formula  symmetry  case  theory  remark  result  lab value
ordered NiGe0.25Si0.75  Pm, No. 6  (001) plane strained biaxially by -1.5%  PBE  -  longest Ni bond length in the first coordination shell 2.799 Å; (001) out-of-plane strain 1.398 %  -
LaZrNO2  Pmma, No. 51  -  revPBE  doubtful  hole eff. mass (directional harmonic avg.) 0.608 m_0  -
copper gold gallium selenide CuAuGa2Se4  I-4, No. 82  same cell size and shape as CuAgGa2Se4  r2SCAN  doubtful: the gap is so narrow that the bands may be crossed or inverted  theoretical minimum direct energy gap 0.119 eV  -
magnesium cobalt telluride MgCoTe4  P21/c, No. 14  -  PBE  doubtful: it includes the strain energy of another functional's geometry  formation energy from the elements -0.26 eV per atom  -
Ti6InSb  P-6m2  at 7.5 GPa  r2SCAN  -  density of states N(E) averaged over approximately E_F ± 0.2 eV 0.946 states/eV per atom  -
TiGeO4  Cmmm  -  PET-MAD-S 1.6 (machine-learned potential)  -  average volume per atom 9.9 Å³/atom  -
ordered Sn0.5Si0.5O2  Cmmm, No. 65  same cell size and shape as SnGeO4  PET-OMat-S (machine-learned potential)  without LO-TO splitting  ω_max(Γ) 697 1/cm  -
ordered Sc0.4In0.2Al0.4N  I4/mmm, No. 139  uniaxial strain ε = +1% along [001]  PBEsol  -  mean lateral strain ε_lat -0.254 %  -
gadolinium bismuth vanadium oxide GdBiV2O8  I-4m2, No. 119  -  MACE-MPA-0 (machine-learned potential)  -  bulk modulus B 109 GPa  -
stishovite (SiO2)  -  ε = +2.4% along [110], all other strain components zero  r2SCAN  -  strain energy 8.392 meV/atom; longitudinal stress in uniaxial tension (+) or compression (−) 13.80 GPa  -
SnGe2SeTe2  P-3m1, No. 164  -  HSE06  -  theoretical minimum direct energy gap 0.212 eV  -
zirconium sulfide ZrS  P4/nmm, No. 129  (001) plane strained biaxially by -2.25%  LDA  -  average volume per atom 16.7 Å³/atom  unstrained ZrS (P4/nmm): volume 19.88 Å³/atom (diffraction)
ordered Ge0.5SiSn0.5C  P3m1, No. 156  -  rev-vdW-DF2  -  average volume per atom 15.3 Å³/atom  -
ordered Si0.5Ge0.5  P-3m1, No. 164  (0001) plane strained biaxially by -2.4%  PET-OMat-S (machine-learned potential)  -  strain energy 14.44 meV/atom; avg. in-plane stress (+ = tension) -4.628 GPa  -
rock-salt TmAs  Fm-3m  -  PBEsol  -  theoretical band gap 0.00 eV  -
holmium manganese oxide Ho3Mn2O7  Cmcm, No. 63  -  r2SCAN  4f levels left out  theoretical E_g sampled on the k-grid (possibly larger than the full-zone gap, set to 0 when less than 0.1 eV) 0.00 eV  -
W2CO  Cc  -  PBE  without LO-TO splitting  ω_max(Γ) 742 1/cm  -
indium telluride InTe  -  two-dimensional crystal, same cell size and shape as InSe  LAK  -  ionization potential 5.16 eV  -
KScPBr  R3m, No. 160  -  MACE-MPA-0 (machine-learned potential)  -  lowest optical phonon frequency at Γ (imaginary shown as negative) 73.14 1/cm  -
LiGeNbO5  Pnma, No. 62  -  PBE  -  theoretical band gap 3.53 eV  -
B4N3P  Cm  -  PBEsol  -  average volume per atom 7.3 Å³/atom  -
rock-salt ZnO  Fm-3m  +1% biaxial strain in the (001) plane, other dimensions held  r2SCAN+D3(BJ)-ATM  -  strain energy 2.505 meV/atom; avg. in-plane stress (+ = tension) 4.032 GPa  -
Mo-Pt compound MoPt2  Immm, No. 71  shear strain of +3% between the [001] and [010] directions  EAM (force field)  -  strain energy 2.284 meV/atom; shear stress component 1.588 GPa  -
TlPbClI2  P4/mmm, No. 123  -  PW91  -  theoretical minimum direct energy gap 1.169 eV  -